compound & space group & system & experiment & theory & remark & result \\
\hline
CoPt$_3$Al$_2$ & Cm, monoclinic & - & - & PET-OMat-S (machine-learned potential) & - & compression modulus 175 GPa \\
YRhIn$_2$ & Cmcm, orthorhombic & - & - & DFT (r2SCAN) & - & V/N 21.7 A^3/atom \\
Y$_8$ON & P-1, triclinic & superlattice period 2 + 2 & - & SevenNet-0 (machine-learned potential) & - & VRH shear modulus G 7.69 GPa; Hill Young's modulus E$_H$ 21.70 GPa; Poisson's ratio (Voigt–Reuss–Hill average) 0.411; longitudinal sound speed in the polycrystalline material 3.530 km/s; isotropic aggregate V$_S$ 1.374 km/s; Debye temperature derived from elastic moduli 148.9 K \\
SnHgSe2 & - & sheet, two layers, parallel, Se over Sn & - & EV93 & doubtful & CBM depth below vacuum 3.64 eV \\
delafossite CuInO$_2$ & R-3m, rhombohedral & - & volume 13.60 Å³/atom (diffraction) & SevenNet-0 (machine-learned potential) & - & V/N 14.2 A^3/atom \\
Ta$_4$CoNi & Cmme, orthorhombic & superlattice period 1 + 1 & - & EAM (force field) & - & V/N 15.6 A^3/atom \\
CsMnBr$_3$ & P6$_3$/mmc, hexagonal & - & ordered moment 3.5 μB (CsNiCl3 type, for Mn, 4.5 K) & LDA+U & not the ground state & maximum local spin moment 4.599 Bohr magnetons \\
ScAg$_4$Sn & F-43m, cubic & - & - & rMS-RPBEl & - & calculated E$_{gap}$ 0.00 eV \\
CaLaCu$_2$Si$_2$Ge$_2$ & Amm2, orthorhombic & superlattice period 1 + 1 & - & DFT (LDA) & - & DOS within ~0.4 eV of E$_F$ 0.333 states/eV per atom \\
ordered Mg$_{0.5}$Cd$_{0.5}$Y$_3$Al$_2$ & P4/mmm, tetragonal & superlattice period 1 + 1 & - & WC & - & DOS within ~0.4 eV of E$_F$ 0.605 states/eV per atom \\
Cr$_4$CoNiB$_4$ & Pmmm, orthorhombic & superlattice period 1 + 1 & - & DFT (r2SCAN) & - & DOS within ~0.4 eV of E$_F$ 0.657 states/eV per atom \\
ordered CeCoSi$_{0.5}$Ge$_{0.5}$H & P4mm, tetragonal & superlattice period 1 + 1 & - & DFT (PBEsol) & - & calculated E$_{gap}$ 0.00 eV \\